Calculated properties

PW91 gives InAlN2 [P4/mmm, #123] (remark: without LO-TO splitting) a top zone-centre optical mode of 610 1/cm.
MACE-MPA-0+D3(BJ) (machine-learned potential) gives Pb2GaTaN4 [P4mm, #99] (remark: without LO-TO splitting) a top zone-centre optical mode of 669 1/cm.
PBE gives a two-dimensional (2D) nanosheet of TaS2 (remark: without LO-TO splitting) a top zone-centre optical mode of 366 1/cm.
PBEsol predicts that YAl2N3 [P3m1, #156] (remark: without LO-TO splitting) has a top zone-centre optical mode of 773 1/cm.
PBE+D3(BJ) predicts that WMo3S8 [Pmm2, #25] (+5.4% shear strain between [100] and [010]) (remark: without LO-TO splitting) has a top zone-centre optical mode of 468 1/cm.
PBEsol gives Al3BN4 [P-43m] (+1.2% biaxial strain in the (001) plane) (remark: without LO-TO splitting) a top zone-centre optical mode of 754 1/cm.
SevenNet-l3i5 (machine-learned potential) predicts that Sn2CSe6 [C222, #21] (remark: doubtful: it relaxed to a cell whose proportions differ from the given one's by over 8%; without LO-TO splitting) has a top zone-centre optical mode of 629 1/cm.
When CsCl (Pm-3m) is measured, the highest zone-centre phonon is 101 cm⁻¹ (film, far-infrared transmission). PET-MAD-S 1.6 (machine-learned potential) predicts that alpha-CsCl (remark: without LO-TO splitting) has a top zone-centre optical mode of 95 1/cm.
SevenNet-0+D3(BJ) (machine-learned potential) predicts that W2SSeTe2 [P3m1, #156] (+3% biaxial strain in the (0001) plane, other dimensions held) (remark: without LO-TO splitting) has a top zone-centre optical mode of 316 1/cm.
PET-MAD-S 1.6 (machine-learned potential) gives ZrSi3Ge4 [Cm] (remark: without LO-TO splitting) a top zone-centre optical mode of 401 1/cm.
LDA gives Ti2CS2 [I4/mmm, #139] (remark: doubtful: it relaxed to a cell whose proportions differ from the given one's by over 8%; without LO-TO splitting) a top zone-centre optical mode of 612 1/cm.
SevenNet-0 (machine-learned potential) predicts that CdPd6Au [P4/mmm] (remark: without LO-TO splitting) has a top zone-centre optical mode of 159 1/cm.
PET-OMat-S (machine-learned potential) predicts that Zn5S4Te [I-4m2, #119] (remark: without LO-TO splitting) has a top zone-centre optical mode of 307 1/cm.
In experiments on BaC2 (I4/mmm), the highest zone-centre phonon is 1832 cm⁻¹ (powder). PBE gives tetragonal BaC2 [I4/mmm, #139] (remark: without LO-TO splitting) a top zone-centre optical mode of 1845 1/cm.
Experiment gives unstrained MgSiO3 (R-3) a highest zone-centre phonon of 802 cm⁻¹ (powder, 293 K, Raman spectroscopy). rigid-ion Morse (force field) gives akimotoite (MgSiO3) [R-3, #148] (+1.5% biaxial strain in the (0001) plane) (remark: without LO-TO splitting) a top zone-centre optical mode of 904 1/cm.
Measurements on unstrained FeSi (cubic B20, P213) find a highest zone-centre phonon of 454 cm⁻¹ (single crystal, 4 K, far-infrared reflectivity). PET-OMat-S (machine-learned potential) gives FeSi [P213, #198] (on the lattice of RuSi) (remark: without LO-TO splitting) a top zone-centre optical mode of 352 1/cm.
PBE gives α-AlH3 (at 1.5 GPa) (remark: without LO-TO splitting) a top zone-centre optical mode of 1989 1/cm.
Experiment gives unstrained InP (zincblende, F-43m) a highest zone-centre phonon of 308.2 cm⁻¹ (4.2 K, quoted from earlier work). CHGNet 0.3.0 (machine-learned potential) predicts that InP (+3% biaxial strain in the (001) plane, other dimensions held) (remark: without LO-TO splitting) has a top zone-centre optical mode of 202 1/cm.
PET-OMAD-S (machine-learned potential) gives Na2Zn3Te4 [P-43m, #215] (remark: without LO-TO splitting) a top zone-centre optical mode of 273 1/cm.
AM05 predicts that Zr3Ag [Pm-3m, #221] (-1.5% biaxial strain in the (001) plane, other dimensions held) (remark: without LO-TO splitting) has a top zone-centre optical mode of 211 1/cm.
GFN1-xTB (tight binding) predicts that In2Ga3AlN6 [Pm] (remark: without LO-TO splitting) has a top zone-centre optical mode of 519 1/cm.
PBE gives Na2TaNbO6 [Fm-3m, #225] (remark: without LO-TO splitting) a top zone-centre optical mode of 928 1/cm.
Measurements on CdS (F-43m) find a highest zone-centre phonon of 246 cm⁻¹ (film, 4.1 nm, 100 K, in situ resonant Raman). MACE-MPA-0+D3(BJ) (machine-learned potential) gives zincblende CdS (remark: without LO-TO splitting) a top zone-centre optical mode of 224 1/cm.
PET-OMAD-S (machine-learned potential) predicts that In2AlSbAs2 [P3m1, #156] (remark: without LO-TO splitting) has a top zone-centre optical mode of 340 1/cm.
PET-MAD-S 1.6 (machine-learned potential) gives In3GaSe4 [Cmmm, #65] (remark: without LO-TO splitting) a top zone-centre optical mode of 153 1/cm.
Stillinger-Weber (force field) predicts that Cd2Zn2S3Se [P3m1] (+0.5% biaxial strain in the (0001) plane) (remark: without LO-TO splitting) has a top zone-centre optical mode of 443 1/cm.
PET-MAD-S 1.6+D3(BJ) (machine-learned potential) predicts that In3GaSe3S [P3m1, #156] (-1.5% biaxial strain in the (0001) plane) (remark: without LO-TO splitting) has a top zone-centre optical mode of 297 1/cm.
PET-OMat-S (machine-learned potential) gives YScAlN3 [Imm2, #44] (remark: without LO-TO splitting) a top zone-centre optical mode of 595 1/cm.
AM05 predicts that B2 CuPd (-2% biaxial strain in the (001) plane) (remark: without LO-TO splitting) has a top zone-centre optical mode of 241 1/cm.
r2SCAN gives ThGa2 [I41/amd, #141] (+1.6% biaxial strain in the (001) plane, other dimensions held) (remark: without LO-TO splitting) a top zone-centre optical mode of 257 1/cm.
When MgO (rocksalt, Fm-3m) is measured, the highest zone-centre phonon is 396 cm⁻¹ (single crystal, 300 K, infrared spectroscopic ellipsometry). PBEsol predicts that MgO [Pm-3n, #223] (remark: without LO-TO splitting) has a top zone-centre optical mode of 686 1/cm.
MACE-MPA-0 (machine-learned potential) predicts that GeZrSi2O8 [I-4m2, #119] (remark: without LO-TO splitting) has a top zone-centre optical mode of 1042 1/cm.